| Compound | Space group | Case | Functional | Remark | Result | experiment |
|---|---|---|---|---|---|---|
| tetragonal CaIn6Sn | P4/mmm, no. 123 | neutral vacancy on the indium sublattice (V_{In}) (site 1 of 2), 32-atom simulation cell, with respect to the elemental phases | DFT-LDA | doubtful: it includes the strain energy of another functional's geometry | E_form 0.86 eV | - |
| Rh5Sn3 | Cmmm | In substituting for Sn (8-fold site), 1 in 12 | MACE-MPA-0 (machine-learned potential) | - | ΔE_sub 0.38 eV | - |
| NaCl-type SnSe | - | substitutional copper on the tin site (Cu_{Sn}), 1 of 16 replaced | r2SCAN meta-GGA | doubtful: the cells may differ in a second way, such as a distortion that only some of them made, so their differences needn't come from the stated change | lattice constant a 6.042 angstrom; average distance from the dopant site to its 6 nearest neighbors 2.944 angstrom; per-atom volume change ΔV/V0 0.732 % | - |
| CaFeNiSi2 | I-4m2 | neutral Si vacancy, 45-atom cell, from the pure elements | r²SCAN+rVV10 | - | E_form 2.62 eV | - |
| CaZrO3 | - | (010)-oriented slab, ca. 10 Å thick, in the ordered crystal's own setting, outermost Ca sites occupied by Mg | HISS | - | calculated smallest direct gap 4.837 eV | - |
| cryolite (Na3AlF6) | - | neutral vacancy on the sodium sublattice (V_{Na}) (8-fold site), 40-atom simulation cell, with respect to the elemental phases | r2SCAN meta-GGA | - | E_form 7.19 eV | - |
| orthorhombic Sr2Bi3 | Immm, no. 71 | - | PET-MAD-S 1.6 (machine-learned potential) | - | atomic volume 35.8 Å³/atom | Sr2Bi3 (Pnna): volume 35.03 Å³/atom (diffraction) |
| IrPtNi2Al4 | I4mm | (100) surface, 4.1 Å film | DFT (PBEsol) | - | average DOS within approximately ±0.2 eV of the Fermi level 0.633 states/eV per atom | - |
| trigonal Nb5WC3 | P3m1, no. 156 | - | HSE12s | - | average DOS within approximately ±0.4 eV of the Fermi level 0.299 states/eV per atom | - |
| tetragonal MgLaRhSi2 | I-4m2, no. 119 | substitutional zinc on the silicon site (Zn_{Si}), 1 of 10 replaced | MACE-MPA-0 (machine-learned potential) | - | ΔE_sub 0.92 eV | - |
| Ag2Te2Se | P-1 | - | optB88-vdW | - | calculated HOMO-LUMO gap 0.000 eV | - |
| rhombohedral Cs3RbGd4Se8 | R-3m, no. 166 | - | r2SCAN meta-GGA | - | conduction-band effective mass 0.49 m_0 | - |
| tetragonal CrAu12In3 | P4/mmm, no. 123 | - | r²SCAN+rVV10 | - | average DOS within approximately ±0.4 eV of the Fermi level 0.343 states/eV per atom; electron spin polarization in an energy window around EF -1.15 %; maximum site-projected spin moment 4.018 μB | - |
| tetragonal La6AgGa | I4/mmm, no. 139 | (100) face, film 13.3 angstroms in thickness | HSE06 hybrid DFT | - | WF 2.88 eV | - |
| monoclinic LaTaO4 | P21/c, no. 14 | substitutional tin on the tantalum site (Sn_{Ta}), 1 of 4 replaced | rMS-RPBEl | doubtful: it includes the strain energy of another functional's geometry | ΔE_sub 6.63 eV | - |
| orthorhombic Hf2IrPd | Cmcm, no. 63 | (010) face, film 9.6 angstroms in thickness | r²SCAN+SOC | doubtful: it includes the strain energy of another functional's geometry | surface energy γ 1.99 J/m2 | - |
| rhombohedral HgBiAs | R3m, no. 160 | (11-20) face, film 6.0 angstroms in thickness | SG4 | - | conduction band minimum below the vacuum level 4.18 eV | - |
| CaCu4P2 | P42/mnm | (001) surface, 5.6 Å film | HSE06 hybrid DFT | - | calculated E_gap 0.00 eV | - |
| tetragonal AuAl | I4/mcm, no. 140 | (100) face, film 13.1 angstroms in thickness | PET-MAD-S 1.6 (machine-learned potential) | - | surface energy γ 0.63 J/m2 | - |
| cubic Fe3Ge | Pm-3m, no. 221 | substitutional rhenium on the iron site (Re_{Fe}), 4.17% Re-doped | HSE06 hybrid DFT | - | average DOS within approximately ±0.4 eV of the Fermi level 0.340 states/eV per atom; electron spin polarization in an energy window around EF -15.04 %; net μ_spin per cell 65.55 μB; maximum site-projected spin moment 3.047 μB | - |
| In5Al2As7 | I-4m2 | Zn substituting for In (site 1 of 3), 1 in 10 | r2SCAN meta-GGA | - | ΔE_sub 0.72 eV | - |
| triclinic TiNb4WC4 | P-1, no. 2 | substitutional scandium on the titanium site (Sc_{Ti}), 1 of 4 replaced | r2SCAN meta-GGA | - | lattice constant a 3.137 angstrom; b-axis lattice constant 5.434 angstrom; lattice parameter c 7.611 angstrom; average distance from the dopant site to its 6 nearest neighbors 2.256 angstrom; per-atom volume change ΔV/V0 0.760 % | - |
| Nb3WMo2 | - | (001)-oriented slab, roughly 14 Å in thickness, corresponding to a {110} face of the cubic parent | r2SCAN meta-GGA | - | average DOS within approximately ±0.2 eV of the Fermi level 0.812 states/eV per atom | - |
| ZrTi2Sn2S10 | C2/m | - | MACE-MPA-0+D3(BJ) (machine-learned potential) | - | atomic volume 20.8 Å³/atom | - |